DFT results

When tetragonal Zn3BeS4 in No. 121 is calculated with HSE06, the calculated least direct gap is 3.92 eV, the density is 3.77 g/cm³ and the energy above competing phases is 16 meV/atom. We ran HSE06 on monoclinic Pb2HgO2I2 in No. 12 and found that its calculated least direct gap is 2.84 eV. When monoclinic CuSi2P3 in No. 9 is calculated with HSE06, the calculated least direct gap is 0.98 eV. We ran HSE06 on monoclinic Cu2CdGeSeS3 in No. 8 and found that its calculated least direct gap is 1.41 eV and its calculated band gap with spin-orbit coupling is 1.38 eV. When monoclinic gallium sesquitelluride in No. 9 is calculated with HSE06, the calculated least direct gap is 1.58 eV and the calculated band gap with spin-orbit coupling is 1.16 eV. In experiments on Ga2Te3 (defect zincblende, F-43m), the band gap is 1.35 eV. When cubic SiN2 in No. 205 is calculated with HSE06, the calculated least direct gap is 7.32 eV. When tetragonal Tl2MgSnSe4 in No. 121 is calculated with HSE06, the calculated least direct gap is 1.07 eV and the calculated band gap with spin-orbit coupling is 0.87 eV. When trigonal Si3TeS2 in No. 156 is calculated with HSE06, the calculated least direct gap is 0.22 eV and the calculated band gap with spin-orbit coupling is 0.14 eV. We ran HSE06 on monoclinic gadolinium orthotantalate in No. 13 and found that its calculated least direct gap is 6.08 eV. When BaMg5As4 in P-3m1 is calculated with HSE06, the calculated least direct gap is 1.76 eV and the calculated band gap with spin-orbit coupling is 1.32 eV. We ran HSE06+D3 on rhombohedral SrBi2Te4 in No. 166 and found that its calculated least direct gap is 0.96 eV, its calculated band gap with spin-orbit coupling is 0.10 eV, its density is 7.24 g/cm³ and its energy above competing phases is 43 meV/atom. We ran HSE06 on tetragonal Sr5O4 in No. 87 and found that its calculated least direct gap is 1.47 eV. When tetragonal Mg4ZnO5 in No. 87 is calculated with r2SCAN, the calculated least direct gap is 4.78 eV. When LuAlO3 in Pnma is calculated with HSE06, the calculated least direct gap is 7.78 eV. When monoclinic ZrMoO5 in No. 15 is calculated with HSE06, the calculated least direct gap is 3.68 eV, the density is 3.63 g/cm³ and the energy above competing phases is 80 meV/atom. We ran HSE06 on smirnite (Bi2O2(TeO3)) and found that its calculated least direct gap is 3.14 eV. Measurements on it find a band gap of 3.21 eV. When rhombohedral tristrontium aluminate in No. 166 is calculated with HSE06, the calculated least direct gap is 4.96 eV. When Sr3Al2O6 (Pa-3) is measured, the band gap is 6.3 eV. We ran HSE06 on Pb2MgTeO6 in Fm-3m and found that its calculated least direct gap is 4.22 eV. We ran HSE06 on monoclinic Ag2CdGeTe2S2 in No. 5 and found that its calculated least direct gap is 1.06 eV, its calculated band gap with spin-orbit coupling is 0.96 eV, its density is 5.46 g/cm³ and its energy above competing phases is 29 meV/atom. When Mg3Hg2Se5 in I-4m2 is calculated with HSE06, the calculated least direct gap is 1.45 eV. When cubic PtSnTe in No. 198 is calculated with HSE06, the calculated least direct gap is 0.54 eV. When tetragonal NaAgO in No. 139 is calculated with HSE06, the calculated least direct gap is 2.60 eV, the calculated band gap with spin-orbit coupling is 2.41 eV, the density is 4.66 g/cm³ and the energy above competing phases is -61 meV/atom. We ran r²SCANh on BiRhTe in P213 and found that its calculated least direct gap is 0.80 eV, its calculated band gap with spin-orbit coupling is 0.45 eV, its density is 10.43 g/cm³ and its energy above competing phases is -88 meV/atom. In experiments on BiRhTe (pyrite type), the density is 10.61 g/cm³ (298 K, X-ray density). We ran HSE06 on monoclinic Zn3Ta2O8 in No. 15 and found that its calculated least direct gap is 5.52 eV and its calculated band gap with spin-orbit coupling is 5.51 eV. Measurements on it find a band gap of 4.5 eV (powder, UV-Vis diffuse reflectance). We ran HSEsol on rhombohedral La4Ti3O12 in No. 148 and found that its calculated least direct gap is 4.60 eV, its calculated band gap with spin-orbit coupling is 4.57 eV, its density is 6.55 g/cm³ and its energy above competing phases is 7 meV/atom. As measured, it has a band gap of 3.9 eV (powder, diffuse reflectance). We ran r²SCANh on ScAsTe in Pnma and found that its calculated least direct gap is 0.63 eV, its calculated band gap with spin-orbit coupling is 0.53 eV, its density is 6.11 g/cm³ and its energy above competing phases is 66 meV/atom. We ran HSE06 on rhombohedral Cs4VCl6 in No. 167 and found that its calculated least direct gap is 3.86 eV. When wurtzite-derived Mg2PN3 is calculated with HSE06, the calculated least direct gap is 5.81 eV. When monoclinic HoTiO3Cl in No. 12 is calculated with HSE06 (remark: 4f levels left out), the calculated least direct gap is 4.94 eV and the calculated band gap with spin-orbit coupling is 4.89 eV. When Mg5SeS4 in R-3m is calculated with r²SCAN+rVV10, the calculated least direct gap is 3.63 eV. When In2GeTe4 in I-4 (no spin) is calculated with HSEsol, the calculated least direct gap is 0.87 eV and the density is 5.51 g/cm³. We ran HSE06 on monoclinic GaTaO3 in No. 12 and found that its calculated least direct gap is 3.20 eV and its calculated band gap with spin-orbit coupling is 2.99 eV.